Computed values

## aluminum antimonide in #194, (0001) plane strained biaxially by -1%
HSE06 hybrid DFT results
remark: doubtful
strain energy E_s: 1.936 meV atom⁻¹

## TaMn in #221
r2SCAN meta-GGA results
density of electronic states g(E) within roughly 0.2 eV on either side of the Fermi level: 0.220 states/eV per atom
mean magnitude of the group velocity on the Fermi surface: 7.165 10⁵ m/s
Hill-averaged shear modulus G_H: 128.3 GPa
E_VRH: 329.3 GPa
c11: 503.3 GPa
c12: 128.4 GPa

## KSrCO₃F in #187
HSE06@PBE results
computed E_g: 5.95 eV
expt.: optical gap 6.36 eV (single crystal, UV transmission cut-off wavelength)

## sodium antimonite in #15
HSE06 hybrid DFT results
volume per atom: 16.0 Å^3/atom

## Zr₂MoPd in #123, cell parameters taken from Ti₂MoPd
HSE06 hybrid DFT results
remark: without LO-TO splitting
highest phonon wavenumber at q = 0 (without LO–TO splitting): 287 cm⁻¹

## MgPbP2 in I-42d
DFT-LDA results
incompressibility: 57 GPa

## Ta₃Se₂ in #139
rVV10 results
lowest Γ-point phonon frequency excluding acoustic modes (imaginary reported as negative): 53.79 cm⁻¹

## Ca₂YLuCo₄Ge₄ in #12
r2SCAN meta-GGA results
remark: doubtful: the cell and its end members may not have kept one structure
ΔH_mix relative to CaYCo₂Ge₂ (P3̄m1) and CaLuCo₂Ge₂ (P3̄m1): 6.624 meV atom⁻¹